DFT results

When GdNa₂Si₄ in No. 46 is calculated with PBE+U, the mean atomic volume is 22 Å³ per atom.
When HgGeSe2 in Pmn21 (-2.4% biaxial strain in the (001) plane) is calculated with PBEsol, the mean atomic volume is 23 Å³ per atom.
When CoFePb₂O₆ in No. 225 (at 8 GPa) is calculated with PET-OMat-S (machine-learned potential), the mean atomic volume is 11 Å³ per atom.
Measurements on InS (Pnnm) find a volume of 23.29 Å³/atom (diffraction). We ran r2SCAN on InS in No. 140 and found that its mean atomic volume is 26 Å³ per atom.